First-principles data

crystal; space group; method; remark; result; measured
film of cubic CdTe(100) on cubic CaSe(100); -; r²SCAN+rVV10 with HSE06 band edges; -; "valence offset (film less substrate) 0.668 eV; conduction offset (film less substrate) -0.887 eV"; -
zinc-blende ZnSe; F-43m; r²SCAN+rVV10; -; volume 22.4 Å³ per atom; volume 22.76 Å³/atom (diffraction)
orthorhombic Ir₂Si(001) on a hexagonal WC(101̄0) substrate, coincidence cell 2; -; r²SCAN+rVV10; -; "work of separation 4.37 J/m²; shortest distance across 2.01 Å; contact potential -0.303 eV"; -
I4/mmm Ba2PbO4(001) on Fd-3m Si(100); -; r²SCAN+rVV10; -; "shortest distance across 1.59 Å; interface dipole -3.13 eV"; -
Im-3m W(100) on Pm-3m BaMoO3(100); -; r²SCAN+rVV10; -; "work of separation 3.71 J/m²; shortest distance across 2.06 Å; contact potential 1.21 eV"; -
film of perovskite PrScO₃(100) on cubic Si(110); -; r²SCAN+rVV10 with HSE06 band edges; 4f levels left out; "valence offset (film less substrate) -3.36 eV; conduction offset (film less substrate) 1.59 eV"; -
R-3m SmSI(0001) on F-43m GaAs(111)B, fit 2; -; r²SCAN+rVV10 with HSE06 band edges; 4f levels left out; "valence offset (film less substrate) -2.60 eV; conduction offset (film less substrate) -0.732 eV"; -
WS₂/Sb₂Te₃ bilayer; -; r²SCAN+rVV10 with HSE06 band edges; -; electron barrier from the lower sheet into the upper 0.677 eV; -
R-3 ZnGeO3(0001) on Fm-3m GeTe(111); -; r²SCAN+rVV10 with HSE06 band edges; -; "valence offset (film less substrate) -3.63 eV; conduction offset (film less substrate) 0.556 eV"; -
film of tetragonal CuGaS₂(110) on triclinic In₄Sn₃O₁₂(100), coincidence cell 2; -; r²SCAN+rVV10 with HSE06 band edges; -; "valence offset (film less substrate) 2.42 eV; conduction offset (film less substrate) 1.83 eV"; -
film of orthorhombic PbCl₂(100) on cubic Si(111), coincidence cell 3; -; r²SCAN+rVV10 with HSE06 band edges; -; "valence offset (film less substrate) -2.37 eV; conduction offset (film less substrate) 0.777 eV"; -
EuSi2 on AlGaSb2(110); -; r2SCAN; -; interface energy 0.132 J/m²; -
a-SiO₂/a-HfO₂ interface with Bi–Na oxide interlayer (cation ratio 50:50); -; r2SCAN; a learned potential made the glass; "threshold shift -1.27 V; added thickness 2.36 Å; energy per cation from its crystalline oxide -0.872 eV"; -
GaAs/Al₀.₈₁₂₅Ga₀.₁₈₇₅As₀.₈₁₂₅P₀.₁₈₇₅ heterostructure, pseudomorphic on GaAs(001); -; HSE06 + spin-orbit coupling; -; "electron barrier from the first layer into the second 0.105 eV; hole barrier from the first layer into the second 0.538 eV; calculated first layer's gap 1.30 eV; calculated second layer's gap 1.95 eV"; -
rock-salt ThSe(100) on a zircon-type HfSiO₄(110) substrate; -; r²SCAN+rVV10; -; "shortest distance across 2.34 Å; interface dipole -1.16 eV"; -
film of rock-salt LiH(100) on rhombohedral MoS₂(0001); -; r²SCAN+rVV10 with HSE06 band edges; -; "valence offset (film less substrate) 0.420 eV; conduction offset (film less substrate) 2.97 eV"; -
Nb3Al on amorphous HfO2; -; r2SCAN; "a learned potential made the glass; this method failed a lab check: effective work function on HfO₂"; effective work function 3.70 eV; -
Mo(110) on a TaN-ended Ta₂N(1̄21̄1) substrate; -; r²SCAN+rVV10; -; "work of separation 4.60 J/m²; work of adhesion (at most twice the metal's surface energy) 4.60 J/m²; contact angle 68.7 degrees; spacing 2.28 Å"; -
Np4Ru7Sb6; Im-3m; r2SCAN; -; smallest cell that fits diamond(001) within 2% 95 Å²; -
cubic ScPd₃(110) deposited on orthorhombic Sb₂S₃(100); -; r²SCAN+rVV10 with HSE06 band edges; this method failed a lab check: a barrier's change between two metals on one substrate; "electron barrier 0.639 eV; hole barrier 1.15 eV"; -
Fm-3m YSb(100) on Fm-3m LaMg3(110); -; r²SCAN+rVV10; -; "work of separation 1.30 J/m²; shortest distance across 2.87 Å; contact potential 0.418 eV"; -
tetragonal silica; I4̄2d; r2SCAN; -; "strain at the best match to Si(001) that keeps its symmetry 10.0 %; smallest cell that fits Si(001) within 2% 119 Å²; strain at the best simple match to Si(001) that keeps its symmetry 10.0 %; strain at the best simple match to Si(001) 8.0 %"; -
film of trigonal HfS₂(0001) on zinc-blende AlSb(110); -; r²SCAN+rVV10 with HSE06 band edges; -; "valence offset (film less substrate) -1.46 eV; conduction offset (film less substrate) -1.16 eV"; -
β-In₀.₅Ga₁.₅O₃/β-Al₁.₂₅In₀.₅Ga₀.₂₅O₃ heterostructure, pseudomorphic on β-Al₀.₂₅In₀.₂₅Ga₁.₅O₃(001); -; a dielectric-dependent hybrid + spin-orbit coupling; this method failed a lab check: barrier for holes; hole barrier from the first layer into the second 0.254 eV; -
Pm-3m NdZn(110) on Cmcm Hf3AlN(010); -; r²SCAN+rVV10; -; "work of separation 2.95 J/m²; shortest distance across 2.72 Å; contact potential -0.962 eV"; -
orthorhombic PtSi(100) on a cubic TiN(100) substrate; -; r²SCAN+rVV10; -; "work of separation 2.12 J/m²; shortest distance across 1.77 Å; contact potential 2.25 eV"; -
Fm-3m Pt(100) on Pa-3 SrN2O6(100); -; r²SCAN+rVV10 with HSE06 band edges; this method failed a lab check: a barrier's change between two metals on one substrate; "electron barrier 1.83 eV; hole barrier 3.95 eV"; -
P63/mmc WSe2(0001) on P4/nmm ThOTe(001); -; r²SCAN+rVV10; -; "work of separation 0.287 J/m²; shortest distance across 3.82 Å; interface dipole 0.0511 eV"; -
AlGaAs₂(110) with a C₄₉-TiSi₂ overlayer; -; r²SCAN with HSE06 band edges; "this method failed a lab check: a barrier's change between two contacts on one III–V crystal; this method failed a lab check: a barrier's change between two nitrides or other such compounds on Si or Ge"; "electron barrier 0.641 eV; hole barrier 1.10 eV"; -
cubic TiN(100) on an orthorhombic TlI(001) substrate; -; r²SCAN+rVV10; this method failed a lab check: work of separation; work of separation 0.488 J/m²; -
R-3m PdCoO2(0001) on P-4m2 InGaSb2(100) [zincblende (110)]; -; r²SCAN+rVV10; -; "shortest distance across 2.48 Å; interface dipole 0.154 eV"; -
SrZrO₃/BaSnO₃ heterostructure, pseudomorphic on SrZrO₃(001); -; a dielectric-dependent hybrid + spin-orbit coupling; -; "hole barrier from the first layer into the second 0.0235 eV; calculated first layer's gap 5.93 eV; calculated second layer's gap 3.14 eV"; -